We ran PET-OMAD-S (machine-learned potential) on ordered BaHf<sub>0.5</sub>Zr<sub>0.25</sub>Ti<sub>0.25</sub>O<sub>3</sub> (I4mm) (ε_[100] = -1.5%, uniaxial) and found that its volume is 13.8 Å³ per atom.
We ran MACE-MPA-0 (machine-learned potential) on Au<sub>5</sub>Ga (R32) (biaxial ε<sub>∥</sub> = +1%, (11-20) plane) and found that its volume is 17.9 Å³ per atom.
We ran r²SCAN on Sc2O3 (R-3) (at 4 GPa) and found that its volume is 12.1 Å³ per atom. In the lab, Sc2O3 (Ia-3) at ambient pressure shows a volume of 11.96 Å³/atom (diffraction).
When rhombohedral FeF3 (R-3c) is calculated with PBEsol, the volume is 13.1 Å³ per atom. Measurements on FeF3 (R-3c) find a volume of 12.98 Å³/atom (diffraction).